* LiAgAsCl6 (C2): HSE06 hybrid DFT volume 28.0 Å³/atom
* SrZn₂TeO₆ (R3̄): HSE06 hybrid DFT volume 13.8 Å³/atom
* SrNbNO2 (I4cm), -0.5% uniaxial strain along [110]: r2SCAN+rVV10 volume 13.2 Å³/atom
* NbSiC₂ (P6₃mc): SCAN volume 12.2 Å³/atom
* MgTa₂O₆ (Imm2): HSE06 hybrid DFT volume 12.0 Å³/atom; vs lab value: MgTa2O6 (P42/mnm): volume = 11.38 Å³/atom (diffraction)
* RbI (P6₃/mmc): PET-OMAD-S (machine-learned potential) volume 48.4 Å³/atom; vs lab value: RbI (Fm-3m): volume = 49.47 Å³/atom (diffraction)
* SrMgO₂ (P4/nmm): AM05 volume 13.7 Å³/atom
* BiHBr₂ (P6₃/mmc): HSE06+D3 volume 24.1 Å³/atom
* TaSi₂ (Cmcm): MACE-MPA-0 (machine-learned potential) volume 14.5 Å³/atom; vs lab value: TaSi2 (P6422): volume = 14.47 Å³/atom (diffraction)
* BaSrN₂Cl (P1̄): HSE06 hybrid DFT volume 21.8 Å³/atom
* β-TaNO (P2₁/c), -1% biaxial strain in the (001) plane: r2SCAN meta-GGA volume 10.5 Å³/atom; vs lab value: unstrained TaNO (P21/c): volume = 10.66 Å³/atom (diffraction)
* inverse Heusler Fe₂CoSi, -0.75% biaxial strain in the (001) plane: HSE06 hybrid DFT (remark: doubtful: the cells may be in different spin or electronic states, so their differences needn't come from the stated change) volume 11.6 Å³/atom
* Y₃PS₂ (P3̄m1): r2SCAN meta-GGA volume 21.7 Å³/atom
* Sr₂Ca₂SbBiO (I4mm), -1% uniaxial strain along [001]: MACE-MPA-0 (machine-learned potential) volume 28.7 Å³/atom
* orthorhombic tridymite (SiO₂) (C222₁), -3% uniaxial strain along [001]: non-SCC DFTB (tight binding) volume 13.4 Å³/atom; vs lab value: unstrained SiO2 (C2221): volume = 15.08 Å³/atom (diffraction)
* NbIrCo (P6₃/mmc), +2.4% uniaxial strain along [11-20]: PET-OMat-S (machine-learned potential) volume 14.3 Å³/atom
* Cu₂CaSnSe₃S (Cm): GGA-PBEsol volume 24.2 Å³/atom
* CdGeN₂ (I4̄2d), -0.8% biaxial strain in the (001) plane: PET-OMat-S (machine-learned potential) volume 13.5 Å³/atom
* ScCoH₆ (R3̄m): TPSS volume 6.4 Å³/atom
* WC-type VN (P6̄m2): rev-vdW-DF2 volume 8.5 Å³/atom; vs lab value: VN (Fm-3m): volume = 8.79 Å³/atom (diffraction)
* Ta2Ru (I4/mmm): GGA-PBEsol volume 16.2 Å³/atom
* Cr3Si-type Mo₃Sn, -1.6% biaxial strain in the (110) plane: PET-MAD-S 1.6 (machine-learned potential) volume 16.2 Å³/atom
* La₂Cr₄SiGe₃C₂ (I4mm): r2SCAN meta-GGA volume 15.6 Å³/atom
* TaRhCo (P6₃/mmc), +1.5% biaxial strain in the (0001) plane: GGA-PBEsol volume 13.8 Å³/atom